DFT results

Calculations on ZnAgLa (P-6m2, no. 187) with PBE yield a volume of 23.9 A^3/atom. Calculations on Hf3Na2Cl8 (R3m, no. 160) (+3% biaxial strain in the (11-20) plane) with PBEsol yield a volume of 23.4 A^3/atom. With PBEsol, we obtain for Ti3WSi4 (Pmm2, no. 25) (-0.5% uniaxial strain along [001]) a volume of 14.5 A^3/atom. Calculations on Y3Al2BN6 (P3m1) with PET-MAD-S 1.6 (machine-learned potential) yield a volume of 13.7 A^3/atom. Calculations on WNbO5 (I4mm, no. 107) (at 4 GPa) with PBE yield a volume of 18.1 A^3/atom. With MACE-MPA-0 (machine-learned potential), we obtain for antiperovskite ZnCNi3 (+1% biaxial strain in the (001) plane) a volume of 10.7 A^3/atom. With PBEsol, we obtain for Suzuki phase MgLi6F8 a volume of 9.1 A^3/atom. Calculations on CuPt (Pm-3m, no. 221) (at 12 GPa) with PBE yield a volume of 13.1 A^3/atom. Calculations on Sr2TiSnO6 (I4/m) with PBE yield a volume of 12.9 A^3/atom. With r²SCAN, we obtain for PbLi (Pmmn, no. 59) a volume of 23.8 A^3/atom. In the lab, PbLi (R-3m) shows a volume of 22.21 Å³/atom (diffraction). Calculations on AgLiCl2 (P4/mmm, no. 123) with PET-OMat-S (machine-learned potential) yield a volume of 19.0 A^3/atom. With PBEsol, we obtain for TiSi2O6 (C2, no. 5) (-1% biaxial strain in the (100) plane) a volume of 14.5 A^3/atom. With MACE-MPA-0 (machine-learned potential), we obtain for Na2O (Pn-3m, no. 224) a volume of 21.1 A^3/atom. In the lab, Na2O (Fm-3m) shows a volume of 14.25 Å³/atom (diffraction). With PW91, we obtain for WP (P-6m2, no. 187) a volume of 14.7 A^3/atom. In experiments on WP (Pnma), the volume is 14.39 Å³/atom (diffraction). With PET-OMat-S (machine-learned potential), we obtain for Sn3Cs4S3 (Fmm2, no. 42) a volume of 43.0 A^3/atom. Calculations on MoNbN2 (P3m1, no. 156) with r²SCAN yield a volume of 10.4 A^3/atom. With SevenNet-0 (machine-learned potential), we obtain for TaYO4 (P2_1/c, no. 14) a volume of 12.8 A^3/atom. In the lab, TaYO4 (P2/c) shows a volume of 12.22 Å³/atom (diffraction). Calculations on Rh3YC (Pm-3m, no. 221) (-1.5% uniaxial strain along [111]) with PBEsol yield a volume of 13.9 A^3/atom. With PBEsol, we obtain for TaNb3O8 (C2/m) (at 15 GPa) a volume of 10.9 A^3/atom. With PBE, we obtain for ordered TiTa0.5Nb1.5N3 (Cm, no. 8) (+1.2% biaxial strain in the (100) plane) a volume of 10.6 A^3/atom. Calculations on hexagonal diamond Si (P63/mmc) (+1% biaxial strain in the (10-10) plane) with PBE yield a volume of 20.7 A^3/atom. Experiment gives unstrained Si (Fd-3m) a volume of 20.02 Å³/atom (298 K, diffraction). Calculations on InGaAlP3 (P3m1) (+2% biaxial strain in the (10-10) plane) with PBEsol yield a volume of 22.5 A^3/atom. With LDA, we obtain for α-Zr (P6_3/mmc, no. 194) a volume of 21.7 A^3/atom. Experiment gives it a volume of 23.28 Å³/atom (diffraction). With TPSS, we obtain for Co7Hf4Ge6 (Im-3m, no. 229) a volume of 13.8 A^3/atom.